{"compound": "AgRuW2", "space_group": "Cmmm", "method": "PET-OMAD-S (machine-learned potential)", "average volume per atom [Å³ per atom]": 15.1}
{"compound": "BaBeO4Sn", "space_group": "Cm", "method": "PBEsol", "average volume per atom [Å³ per atom]": 15.8}
{"compound": "SnSi7", "space_group": "Cm", "method": "PBEsol", "average volume per atom [Å³ per atom]": 21.6}
{"compound": "NbCo2B2", "space_group": "I4/mmm", "method": "PET-OMat-S (machine-learned potential)", "average volume per atom [Å³ per atom]": 9.7}
{"compound": "ordered Mg0.5Cd0.5Te", "space_group": "P-4m2", "system": "+3% biaxial strain parallel to (001)", "method": "r2SCAN+D3(BJ)", "average volume per atom [Å³ per atom]": 34.3}
{"compound": "ZrGaZn2", "space_group": "I4/mmm", "method": "PET-OMAD-S (machine-learned potential)", "average volume per atom [Å³ per atom]": 16.5}
{"compound": "AsSI", "space_group": "C2/m", "method": "HSE06+D3(BJ)", "average volume per atom [Å³ per atom]": 25.7}
{"compound": "Sc3W2Se", "space_group": "Immm", "method": "PBEsol", "average volume per atom [Å³ per atom]": 19.3}
{"compound": "MnIr4", "space_group": "I4/m", "method": "r2SCAN", "remark": "not the ground state", "average volume per atom [Å³ per atom]": 14.1}
{"compound": "LaZrSbO6", "space_group": "P312", "method": "PET-MAD-S 1.6 (machine-learned potential)", "average volume per atom [Å³ per atom]": 14.5}
{"compound": "CuNbO3", "space_group": "C2/m", "system": "+2% biaxial strain parallel to (001)", "method": "HSE06", "average volume per atom [Å³ per atom]": 14.5, "measured": "unstrained CuNbO3 (C2/m): volume = 13.54 Å³/atom (diffraction)"}
{"compound": "PdV", "space_group": "Pmma", "method": "MACE-MPA-0 (machine-learned potential)", "average volume per atom [Å³ per atom]": 14.3}